Ba2Cu2H5Br [P6_3/mmc, #194] / r2SCAN+rVV10 / net spin moment: 0.0 μB per atom
Fe3As [Fm-3m, #225] / DFT-r2SCAN / mean atomic volume: 12 Å3/atom
LiAg(OH)2 [C2, #5] / DFT-HSE06 / calculated E_g: 3.1 eV
CsSrFe4As4 [P4/mmm] / r2SCAN+rVV10 / theoretical density: 5.72 g/cc / decomposition energy (negative if stable): 8 meV per atom / cohesive energy: 3.97 eV atom⁻¹ / DOS at E_F: 0.56 per eV per atom
LaRuSi3 [I4mm] / rev-vdW-DF2 / theoretical density: 5.94 g/cc / decomposition energy (negative if stable): -20 meV per atom / DOS at E_F: 0.39 per eV per atom
TlVF6 [R-3, #148] / DFT-r2SCAN / ΔE_f: -2.8 eV atom⁻¹
Li3(CN2)(N3) [P-1, #2] / DFT-HSE06 / calculated smallest valence-to-conduction band separation at the same k-point: 5.43 eV
Fe4Pt [I4/m, #87] / DFT-r2SCAN / mean atomic volume: 13 Å3/atom
ThTi2H6 [Imm2, #44] / DFT-r2SCAN / theoretical density: 6.80 g/cc / decomposition energy (negative if stable): 42 meV per atom / cohesive energy: 3.77 eV atom⁻¹ / DOS at E_F: 0.37 per eV per atom
Cs2CuMnCl6 [I4/mmm, #139] / DFT-PBE / theoretical density: 3.38 g/cc / decomposition energy (negative if stable): -11 meV per atom / cohesive energy: 3.12 eV atom⁻¹
NaCo2As3O10 [P-1, #2] / r2SCAN+U / calculated smallest valence-to-conduction band separation at the same k-point: 2.64 eV
MoP2O8 [C2, #5] / r2SCANh / calculated E_g: 4.5 eV
Be16Al2Si2C11 [P-3m1] / DFT-r2SCAN / net spin moment: 0.0 μB per atom
LaGa2H [P3m1, #156], element: H / DFT-r2SCAN / average hydrogen binding energy E_b: 0.34 eV atom⁻¹ / volume expansion on H insertion, relative to the empty host: 0.1 % / energy above competing phases after complete H removal: -73 meV per atom / magnitude of the volume change on inserting all its H: 0.1 % / binding energy averaged over the H atoms: 0.34 eV
TlCrCl3 [C2/c, #15] / r2SCAN+U+rVV10 / theoretical density: 4.80 g/cc / decomposition energy (negative if stable): -11 meV per atom
TbInF6 [Fm-3m] / DFT-HSE06 (remark: 4f levels left out) / calculated E_g: 8.4 eV
P4Se3S3Br6 [R3, #146] / r2SCAN+D4 / ΔE_f: -0.2 eV atom⁻¹
dilithium selenide (Li2Se) [P6_3/mmc, #194] / r2SCAN+D4 / ΔE_f: -1.3 eV atom⁻¹; vs observed: Li2Se (Fm-3m): formation enthalpy -434.1 kJ/mol, or -1.4997 eV/atom (298.15 K)
LaFe2Ga2 [I4/mmm, #139] / DFT-PBE / mean atomic volume: 18 Å3/atom
NaCo5O8 [R-3m] / DFT-PBE / theoretical density: 5.34 g/cc / decomposition energy (negative if stable): 125 meV per atom / cohesive energy: 4.67 eV atom⁻¹ / DOS at E_F: 0.54 per eV per atom
Li7Rh5Ir2B4 [Amm2, #38] / DFT-r2SCAN / theoretical density: 7.39 g/cc / decomposition energy (negative if stable): 44 meV per atom / cohesive energy: 4.73 eV atom⁻¹ / DOS at E_F: 0.29 per eV per atom
(H3O)K3(HSO4)4 [P1] / r2SCAN+rVV10 / calculated smallest valence-to-conduction band separation at the same k-point: 6.45 eV
(S6)2(SCl3)(AsCl6) [R3] / r2SCAN+D4 / mean atomic volume: 27 Å3/atom
Li2Ni2Tc2O7 [C2/m, #12] / r2SCAN+U / ΔE_f: -1.7 eV atom⁻¹
Co2Al3 [P-3m1, #164] / DFT-r2SCAN / largest atomic magnetic moment: 0.54 μ_B / magnetization: 0.18 T / magnitude of the spin polarization at the Fermi level: 35 % / energy of the lowest non-ferromagnetic order relative to the ferromagnetic state: 3 meV per magnetic atom
Tl2InBr3 [P-3m1, #164] / DFT-HSE06 / calculated smallest valence-to-conduction band separation at the same k-point: 1.99 eV
Rb2NiCl5 [P4/mmm, #123] / r2SCAN+U+rVV10 / net spin moment: 0.0 μB per atom
Mg2Pd3Zn2Pb [P6_3/mmc, #194], without spin polarization / DFT-r2SCAN / modulus of rigidity: 16 GPa / Young's modulus of elasticity: 44 GPa
NbRuSb half-Heusler / DFT-r2SCAN / ΔE_f: -0.5 eV atom⁻¹
LiBO2 [P21/c] / DFT-HSE06 / calculated smallest valence-to-conduction band separation at the same k-point: 7.13 eV / theoretical density: 2.17 g/cc; vs observed: optical gap 7.56 eV (vacuum-UV transmission cutoff), density 2.18 g/cm³
Mn2Ir [Cmcm, #63] / DFT-r2SCAN / theoretical density: 12.10 g/cc / decomposition energy (negative if stable): -9 meV per atom / cohesive energy: 4.93 eV atom⁻¹ / DOS at E_F: 0.45 per eV per atom
NaNbCl6 [R3] / DFT-HSE06 / calculated E_g: 3.4 eV